Calculated properties

compound & symmetry & case & observed & theory & remark & result \\
\hline
Na2PbI4 & #65 & +2.4% (001) biaxial strain & - & LDA & - & energy relative to the unstrained cell 3.425 meV/atom; mean in-plane stress, positive in tension 0.629 GPa \\
alpha-GeTe & R3m & +2.25% shear strain between [0001] and [1-100] & unstrained GeTe (rhombohedral ferroelectric, R3m): highest zone-centre phonon 127 cm⁻¹ (Raman scattering) & AM05 & without LO-TO splitting & top optical phonon 124 cm-1 \\